Crystal  Symmetry  Functional  Result  lab value
YNi3Sn2  P-62m  r²SCAN  energy above competing phases 6 meV/atom  -
Bi2O3  No. 11  r²SCAN+rVV10  net magnetic moment 0.0 μB per atom  -
Zr4Ru  No. 87  r²SCAN  net magnetic moment 0.0 μB per atom  -
Ru3Sn2S2  R-3m  the learned potential PET-MAD, at its own relaxed structure and not DFT's  volume, as a learned potential alone relaxes it 17.78 Å³ per atom; formation energy, as a learned potential alone relaxes it -0.346 eV per atom; energy above rivals, as a learned potential alone relaxes it 21 meV per atom  -
HfOSe  No. 129  r²SCAN  formation energy -2.6 eV per atom  -
Fe2Ga3S7  No. 1  HSE06  computed least direct gap 2.09 eV  -
TiMn2Fe4Al4Si2  Immm  r²SCAN  largest atomic moment 2.64 μB; magnetisation 0.81 T; size of the spin polarisation at Fermi level 42 %; lead of parallel spins over the best other order 32.1 meV per magnetic atom  -
NaSbS2  Pna21  HSE06+D3  volume 23 Å³ per atom  NaSbS2 (P-1): volume 23.95 Å³/atom (diffraction)
CsHgCl3  No. 140  HSE06  computed least direct gap 1.49 eV  -
Cs2MnBr4  No. 62  r²SCAN+U+rVV10  net magnetic moment 0.0 μB per atom  -
Mn2O3  No. 43  r²SCAN+U  computed least direct gap 1.31 eV  Mn2O3 (ζ, perovskite, P-1): band gap 0.45 eV (direct)
CsK2Sb  Fm-3m  diffusion Monte Carlo on cohesion (with LDA's fixed nodes, against r²SCAN+rVV10)  correction by diffusion Monte Carlo to the cohesive energy -0.11 eV per atom  -
GdBeB  No. 187  r²SCAN  volume 15 Å³ per atom  -
Ti3Sb  No. 194  PBE  formation energy -0.3 eV per atom  -
K7Ni3O6  No. 123  r²SCAN  formation energy -1.2 eV per atom  -
GdRhPb2  Cmcm  r²SCAN  net magnetic moment 0.0 μB per atom  -
chalcopyrite BeGeN2  -  DD-r²SCANH with spin-orbit coupling  excess of the least direct gap over the band gap by DD-r2SCANH 0.06 eV  -
ZrSiTe  No. 129  r²SCAN+rVV10  density 6.12 g/cm³; cohesive energy 5.35 eV/atom; states at Fermi level 0.208 per eV per atom  density 6.309 g/cm³ (tetragonal, X-ray density from lattice parameters)
Cs2ZnF4  No. 63  r²SCAN  net magnetic moment 0.0 μB per atom  -
Ba6FeO7  Immm  r²SCAN+U  largest atomic moment 3.39 μB; magnetisation 0.00 T; lead of parallel spins over the best other order -75 meV per magnetic atom  -
MnIrP  P4/nmm  r²SCAN  largest atomic moment 3.60 μB; magnetisation 0.00 T; size of the spin polarisation at Fermi level 0.0 %; lead of parallel spins over the best other order -12 meV per magnetic atom  -
Cs5Cd2Tl10  Amm2  r²SCAN+rVV10  density 7.47 g/cm³; energy above competing phases 12 meV/atom; cohesive energy 1.94 eV/atom; states at Fermi level 0.20 per eV per atom  -
BaCu2SiP3  Ama2  r²SCAN  density 4.70 g/cm³; cohesive energy 4.08 eV/atom; states at Fermi level 0.25 per eV per atom  -
BiSI  Pnma  r²SCAN  volume 36 Å³ per atom  -